Crystal	Space group	Case	Method	Remark	Result	expt.
(100)-oriented monoclinic MgGa2O4 surface	No. 14	-	DFT-r2SCAN	-	ionization energy 5.97 eV	-
orthorhombic HfSn2O6	No. 58	-	G₀W₀@r²SCAN (with r²SCAN's spin-orbit coupling added)	-	theoretical least direct gap by G0W0 with spin-orbit coupling 4.22 eV; theoretical excess of the least direct gap over the band gap by G0W0 with spin-orbit coupling 0.00 eV	-
K2NiF4-type Rb2MgF4	-	-	r²SCAN+rVV10	-	net magnetic moment 0.00 μB/atom	-
monoclinic BeSiAsP	No. 9	-	the study of doping limits (r²SCAN, against HSE06's band edges)	-	n-type doping limit below the conduction-band bottom -0.004 eV; p-type doping limit above the valence-band top -0.17 eV	-
SmCuPb	P63mc	(10-12) surface	DFT-r2SCAN	-	surface energy 1.06 J/m2	-
tetragonal BaGaN	No. 129	-	r²SCAN+rVV10	-	net magnetic moment 0.00 μB/atom	-
La3NiPt	P21/m	(201) surface	DFT-r2SCAN	-	surface energy 0.74 J/m2	-
rhombohedral Pt4Cu3	No. 146	-	r²SCAN+rVV10	50% if the elements aren't told apart	share of the equilibrium shape on its main form of face 36 %	-
TiNbRe2	Fm-3m	-	DFT-r2SCAN	-	shear modulus 119 GPa; Young's modulus 309 GPa	-
GdTaO4	I41/a	-	HSE06, on the structure from r²SCAN, of the electrons alone, at long wavelengths	-	birefringence 0.042; refractive index 2.020	-
tetragonal AgGaGeSe4	No. 82	-	DFT-HSE06	-	theoretical band gap 2.22 eV	Ag0.5Ga0.5Ge0.5Se2 (alloy, I-42d): band gap = 2.01 eV (UV-Vis diffuse reflectance)
monoclinic Cu2HgIn2S5	No. 8	-	r²SCAN+rVV10	-	formation energy -0.54 eV/atom	-
rhombohedral BiAlO3	-	-	r²SCAN, of the electrons alone, at long wavelengths	-	refractive index 2.330; birefringence 0.062	-
MnSn2I6	P-31m	-	optB88-vdW	-	formation energy -0.50 eV/atom	-
monoclinic Pb3(BO3)2	No. 12	-	the RPA on parting layers (on PBEsol's orbitals, with r²SCAN+rVV10's spacing and relaxation)	-	exfoliation energy by the RPA 22.9 meV/Å²	-
tetragonal BaCuSe2	No. 129	-	r²SCAN+rVV10	-	net magnetic moment 0.00 μB/atom	-